Computed values

compound, symmetry, case, functional, remark, V/N [Å³ per atom], lab value
WMo15, Pm-3m, -, EAM (force field), -, 15.7, -
Li2AuTaSe2S2, Fmm2, -, HSE, -, 23.5, -
Cd2Hg5S7, R3m, -, PET-OMat-S (machine-learned potential), -, 26.8, -
BaSr3Cd4Bi4S2, Amm2, -, GGA-PBEsol, -, 31.1, -
BS, P-3m1, -, r²SCAN+D4, -, 13.9, -
BaAg2GaSe4, I-42m, -, PET-OMAD-S (machine-learned potential), -, 25.1, -
MgAlAsSe, R3m, -, PET-OMat-S (machine-learned potential), -, 25.2, -
SrCrO2, P4/mmm, "biaxial ε_∥ = -1%, (100) plane", HSE, -, 13.5, -
BiNbO4, Cmc21, -, r²SCAN, -, 13.9, BiNbO4 (P-1): volume 13.55 Å³/atom (diffraction)
HfTa3Si2C6, P3m1, -, MS-PBEl, -, 13.2, -
VMnGaC, P63mc, -, r²SCAN+rVV10, doubtful, 11.7, -
Ti2AlC MAX phase, P63/mmc, -1% uniaxial strain along [1-100], r²SCAN, -, 13.8, -
Sn5Si3, P-4m2, -, WC, -, 29.1, -
ScP, P-6m2, -, AM05, -, 18.9, ScP (Fm-3m): volume 18.74 Å³/atom (diffraction)
Pb2CdO3, I4/mmm, -, HSE, -, 17.7, -
TaRuFeAl, F-43m, -, r²SCAN+rVV10, -, 13.6, -